| Crystal | Symmetry | System | Method | Remark | Result | measured |
|---|---|---|---|---|---|---|
| YAlN$_{2}$ | P4/mmm | - | PBEsol | - | elastic stiffness constant C$_{13}$ 101.8 GPa; elastic stiffness constant C$_{33}$ 364.4 GPa; elastic stiffness constant C$_{44}$ 147.4 GPa | - |
| Cd$_{6}$S$_{5}$Se | P3m1 | - | PBE+D3(BJ) | - | harmonic mean of the directional hole effective masses 0.353 m₀ | - |
| PtPb$_{3}$Se$_{2}$Te$_{2}$ | Pm | - | GFN1-xTB (tight binding) | doubtful: it relaxed to a cell whose proportions differ from the given one's by over 8%; without LO-TO splitting | highest phonon wavenumber at q = 0 (without LO–TO splitting) 244 cm^-1 | - |
| TiMoS$_{2}$Se$_{2}$ | P3m1 | uniaxial [11$\bar{2}$0] strain of +1% | PBE+D3(BJ) | - | average transverse strain -0.218 % | - |
| ordered TlTa$_{0.5}$Nb$_{0.5}$O$_{3}$ | P4/mmm | +3% strain along the [110] axis, no transverse cell relaxation | MACE-MPA-0+D3(BJ) (machine-learned potential) | - | ΔE vs. the undeformed cell 11.43 meV/atom; uniaxial tensile stress (negative in compression) 8.768 GPa | - |
| Fe2PtNi | Cmmm | +3% biaxial strain in the (010) plane | LDA | - | volume per atom 12 Å³ per atom | - |
| cubic elpasolite Rb$_{2}$KVF$_{6}$ | - | uniaxial [111] strain of -2.4% | PBEsol | - | electronic density of states near the Fermi level (within about 0.2 eV) 0.753 states/eV per atom; spin polarization near E$_{F}$ 100 %; largest single-site spin moment (m$_{max}$) 1.841 μ_B; ΔE vs. the undeformed cell 0.914 meV/atom; uniaxial tensile stress (negative in compression) -0.666 GPa | - |
| RuAl (ruthenium monoaluminide) | P2$_{1}$3 | - | MS2 | - | formation energy -0.5 eV/atom | RuAl (Pm-3m): formation enthalpy = -124 kJ/mol (give or take 0.017, by direct synthesis calorimetry) |
| WPCl | P-6m2 | - | PBE+D3(BJ) | - | formation energy 0.0 eV/atom | - |
| cubic Laves phase Au$_{2}$Pb | - | +1% biaxial strain parallel to (001) | EAM (force field) | - | volume per atom 21 Å³ per atom | unstrained Au2Pb (Fd-3m): volume = 20.75 Å³/atom (diffraction) |
| Al$_{2}$NP | P$\bar{4}$m2 | - | r²SCAN | - | bulk modulus K 133 GPa | - |
| hexagonal GST147 | P$\bar{3}$m1 | -2.4% biaxial strain parallel to (0001) | rVV10 | - | volume per atom 32 Å³ per atom | - |
| Co$_{3}$Pt$_{2}$Ni$_{3}$ | P$\bar{4}$m2 | +1.6% equibiaxial strain in (001), other strain components zero | rSCAN | - | electronic density of states near the Fermi level (within about 0.2 eV) 0.758 states/eV per atom; spin polarization near E$_{F}$ -60.51 %; largest single-site spin moment (m$_{max}$) 2.129 μ_B; ΔE vs. the undeformed cell 8.167 meV/atom; ⟨σ$_{∥}$⟩ (tension positive) 6.961 GPa | - |
| Y$_{2}$GaVO$_{7}$ | Cm | -2.25% strain along the [010] axis, no transverse cell relaxation | PBEsol | - | mean nearest-neighbour distance 1.835 Å; shortest V nearest-neighbour distance 1.677 Å; first-shell V bond distance (max.) 1.732 Å | - |
| MgCu$_{2}$VO$_{4}$ | P$\bar{6}$m2 | -1% biaxial strain parallel to (0001) | PBE | - | lattice parameter a 3.275 Å; lattice parameter c 9.989 Å; crystal density 4.768 g cm⁻³; mean nearest-neighbour distance 1.928 Å; shortest V nearest-neighbour distance 1.874 Å; first-shell V bond distance (max.) 1.891 Å | - |
| Ni$_{9}$Zn$_{7}$Sb$_{8}$ | Fm$\bar{3}$m | - | PBE | - | formation energy -0.2 eV/atom | - |
| Cs$_{2}$TiCl$_{3}$Br$_{3}$ | R3m | pressure: 3 GPa | HSE06 | - | theoretical minimum direct energy gap 2.706 eV | - |
| LiNbSe$_{3}$ | R$\bar{3}$c | - | PBEsol | - | volume per atom 22 Å³ per atom | - |
| rock-salt titanium(III) nitride | Fm$\bar{3}$m | - | PBEsol | - | transverse sound velocity v$_{t}$ of the polycrystalline aggregate 6.009 km s⁻¹; Debye temperature (elastic) 942.0 K | transverse speed of sound = 5.72 km/s (Brillouin scattering), Debye temperature = 650 K |
| MgTiO$_{3}$ (magnesium titanium trioxide) | R$\bar{3}$ | constrained to the MnTiO$_{3}$ lattice | HSE06 | - | theoretical minimum direct energy gap 5.076 eV | unstrained MgTiO3 (geikielite, R-3): band gap = 3.7 eV |
| SbNbSe$_{4}$ | Cmmm | - | LDA | - | lattice parameter a 9.045 Å; unit cell dimension b 9.092 Å; lattice parameter c 3.735 Å; crystal density 5.737 g cm⁻³; mean nearest-neighbour distance 2.571 Å | - |
| ordered Hf$_{0.5}$Zr$_{0.5}$O$_{2}$ | Cmmm | +0.5% biaxial strain parallel to (001) | GW (G0W0 from PBE) | - | theoretical minimum direct energy gap 5.102 eV | - |
| wurtzite boron monophosphide | - | - | PBEsol | without LO-TO splitting | highest phonon wavenumber at q = 0 (without LO–TO splitting) 808 cm^-1 | BP (zinc blende, F-43m): highest zone-centre phonon = 794 cm⁻¹ (300 K, Raman scattering) |
| VNbO$_{4}$ | I$\bar{4}$m2 | -0.5% biaxial strain parallel to (001) | PBEsol | - | out-of-plane strain ε$_{⊥}$ for the (001) orientation 0.938 % | - |